DFT results

## MoMnSr2O6 [P2_1/c], (010) surface
r2SCAN+U results
surface energy: 0.94 J/m²

## La4O4Se3 [Amm2]
DD-r2SCANH with spin-orbit coupling results
theoretical VBM–CBM gap: 2.42 eV
measured: band gap = 1.89 eV (diffuse reflectance)

## MgCdTe2 [P-4m2]
G0W0 with spin-orbit coupling results
theoretical VBM–CBM gap: 2.59 eV

## NaSbP2Se6 [P2_1]
HSE06 results
theoretical VBM–CBM gap: 2.37 eV

## ReHfSi [P-62m]
Eliashberg theory (on r2SCAN's linear response, with PBEsol's spin-orbit correction) results
Sommerfeld constant from r2SCAN with any spin-orbit coupling correction included: 2.28 mJ/(mol K²)
r2SCAN superconducting critical temperature from the anisotropic Eliashberg equations with any spin–orbit coupling (SOC) correction applied: 0.0 K
electron-phonon coupling strength from r²SCAN with any correction for spin-orbit interaction: 0.24
r2SCAN superconducting transition temperature from isotropic Eliashberg theory including any spin-orbit correction: 0.0 K
λ⟨ω²⟩: 167 meV²
logarithmic average phonon frequency ω_log in r2SCAN, including any spin-orbit correction: 20.7 meV

## Zr2AsS [R3m], (01-18) surface
r2SCAN results
surface energy: 0.94 J/m²

## Ga2Mn [P4/mmm]
Meep, on r2SCAN+rVV10 results
wire grid polarizer contrast ratio at 365 nm: 32.8 dB
pass-axis transmittance of the wire grid at 365 nm: 65 %

## alpha-zinc orthovanadate, (010) surface
r2SCAN+rVV10 results
surface energy: 0.98 J/m²

## Hf2TiN [P63/mmc]
r2SCAN results
magnetic moment per atom: 0.00 Bohr magnetons per atom

## ZnLiRbO2 [I-4m2]
r2SCAN+rVV10 results
crystallographic density D_x: 4.58 g cm⁻³
decomposition energy ΔE_d (compound minus competing phases): 5 meV atom⁻¹
cohesive energy per atom: 3.67 eV per atom

## GdRbSe2 [R-3m]
r2SCAN results
K_0: 38 GPa

## Zn2Cd2Te3S [C2]
HSE06 results
theoretical VBM–CBM gap: 1.81 eV

## Hf3MgN4 [R-3m]
r2SCAN results
G: 157.2 GPa
tensile modulus: 385 GPa

## CdAg2GeS4 [Pmn2_1]
Boltzmann equation in the hybrid HSE06 results
relative weight of the Wigner coherence term in κ_lat at 300 K (BTE with the HSE06 hybrid functional): 10.48 %
HSE06 Boltzmann-transport lattice thermal conductivity anisotropy (highest/lowest direction) at 300 K: 1.35
LTC in the most thermally resistive direction at 300 K from the phonon Boltzmann equation at the HSE06 level: 0.95 W/(m·K)
average phonon broadening relative to mode frequency at 300 K from the BTE with the HSE06 hybrid functional: 4.38 %
directionally averaged HSE06 κ_L at 300 K: 1.1 W/(m·K)

## BaH2O [P4/nmm]
Slack's formula on r2SCAN's elastic constants results
phonon thermal conductivity at T = 300 K (Slack model): 2.8 W/(m·K)

## In2CuSe4 [I-4]
r2SCAN+rVV10 results
magnetic moment per atom: 0.00 Bohr magnetons per atom

## Re2CaSi2 [Imma]
phonons alone in r2SCAN, at 300 K results
electron MFP at 300 K from r²SCAN: 4.9 nm

## In9Ni2K [P6/mmm]
r2SCAN results
K_0: 51 GPa

## LaSeS [P2_1/c], (112) surface
r2SCAN+rVV10 results
surface energy: 0.76 J/m²

## BiAgBaSe3 [P2_1/m]
r2SCAN+rVV10 results
magnetic moment per atom: 0.00 Bohr magnetons per atom

## SnPt2Y [P6_3/mmc]
r2SCAN, from the Fermi surface results
average Drude plasma frequency: 4.77 eV

## ZnCuBa2 [P6_3/mmc]
phonons alone in r2SCAN, at 300 K results
electron MFP at 300 K from r²SCAN: 4.8 nm

## VHfO4 [P2/c], temperature: 300
r2SCAN+U results
relative weight of four-phonon processes in the scattering of heat-conducting phonons at 300 K (r2SCAN+U Boltzmann transport): 4.0 %
phonon mean free path at 50% cumulative lattice thermal conductivity at 300 K (BTE, r2SCAN+U): 40.1 nm

## 2H-CuYO2
r2SCAN+U+rVV10 results
K_0: 129 GPa